{"compound": "Ba₃Mn₂FeO₉", "space_group": "P3m1, no. 156", "system": "-1.5% biaxial strain in the (0001) plane", "method": "PBEsol", "average volume per atom [Å3/atom]": 11}
{"compound": "Fe₂V₂O₇", "space_group": "C2/c, no. 15", "method": "PET-OMat-S (machine-learned potential)", "average volume per atom [Å3/atom]": 14}
{"compound": "NbMoW₅", "space_group": "Cm, no. 8", "method": "PBEsol", "remark": "doubtful: it relaxed to a cell whose proportions differ from the given one's by over 8%", "average volume per atom [Å3/atom]": 16}
{"compound": "VCo₅Ga₆", "space_group": "Immm, no. 71", "system": "+2% biaxial strain in the (010) plane", "method": "SevenNet-l3i5 (machine-learned potential)", "average volume per atom [Å3/atom]": 12}
{"compound": "LiOsBr₆", "space_group": "R3̄m, no. 166", "system": "at 1 GPa", "method": "PET-OMat-S (machine-learned potential)", "average volume per atom [Å3/atom]": 34}
{"compound": "Ta8Co3NiAl12", "space_group": "R-3m", "method": "r2SCAN", "average volume per atom [Å3/atom]": 15}
{"compound": "LaZrNi₂Ge₂", "space_group": "P3̄m1, no. 164", "method": "PBEsol", "average volume per atom [Å3/atom]": 18}
{"compound": "MgMnTeO₆", "space_group": "P312, no. 149", "system": "at 8 GPa", "method": "PBEsol", "remark": "not the ground state", "average volume per atom [Å3/atom]": 10}
{"compound": "C8H10N2O3", "space_group": "Cc", "system": "at 8 GPa", "method": "LDA", "average volume per atom [Å3/atom]": 7, "measured": "C8H10N2O3 (Cc) at ambient pressure: volume = 10.17 Å³/atom (223 K, diffraction)"}
{"compound": "C₁₀H₁₀Cl₂HgN₆O₂", "space_group": "P1̄, no. 2", "method": "r2SCAN+D3(BJ)", "average volume per atom [Å3/atom]": 11, "measured": "volume = 11.54 Å³/atom (298 K, diffraction)"}
{"compound": "XeF4", "space_group": "I4/m", "system": "at 4 GPa", "method": "HSE06+D3", "average volume per atom [Å3/atom]": 14}
{"compound": "ordered Ga₂Te₀.₇₅Se₀.₂₅", "space_group": "Amm2, no. 38", "method": "PBEsol", "average volume per atom [Å3/atom]": 23}
{"compound": "V₃S₃Se₂Te", "space_group": "P3m1, no. 156", "method": "rev-vdW-DF2", "average volume per atom [Å3/atom]": 19}
{"compound": "Nb₅WC₃N₃", "space_group": "P3m1, no. 156", "system": "-1.5% biaxial strain in the (10-10) plane", "method": "PET-OMAD-S (machine-learned potential)", "average volume per atom [Å3/atom]": 11}
{"compound": "Tl₆WO₁₂", "space_group": "R3̄, no. 148", "method": "PET-OMat-S (machine-learned potential)", "average volume per atom [Å3/atom]": 14}
{"compound": "FeBiO₄", "space_group": "I4₁/a, no. 88", "method": "MACE-MPA-0 (machine-learned potential)", "remark": "doubtful: this method may have relaxed the cell to another structure than the given one", "average volume per atom [Å3/atom]": 12}
{"compound": "ZrSi2", "space_group": "Cmcm", "system": "-1% biaxial strain in the (010) plane", "method": "PBEsol", "average volume per atom [Å3/atom]": 16, "measured": "unstrained ZrSi2 (Cmcm): volume = 16.79 Å³/atom (diffraction)"}
{"compound": "Ca₃Cd₂Ge₄", "space_group": "C2/m, no. 12", "method": "PBEsol", "average volume per atom [Å3/atom]": 23}
{"compound": "Pt₃AgAu", "space_group": "P1, no. 1", "method": "PET-MAD-S 1.6 (machine-learned potential)", "average volume per atom [Å3/atom]": 16}
{"compound": "Be₂Cd₃S₄Te", "space_group": "R3m, no. 160", "method": "PET-OMat-S (machine-learned potential)", "average volume per atom [Å3/atom]": 23}
{"compound": "MoP₂", "space_group": "Cmc2₁, no. 36", "system": "+0.75% uniaxial strain along [100]", "method": "r2SCAN", "average volume per atom [Å3/atom]": 15}
{"compound": "Ta3VMoC5", "space_group": "Cm", "method": "PBEsol", "average volume per atom [Å3/atom]": 10}
{"compound": "ScNbMnFe", "space_group": "F4̄3m, no. 216", "method": "PET-OMat-S (machine-learned potential)", "average volume per atom [Å3/atom]": 15}
{"compound": "MgPd₅Al₄", "space_group": "P4/mmm, no. 123", "method": "HSE06", "average volume per atom [Å3/atom]": 15}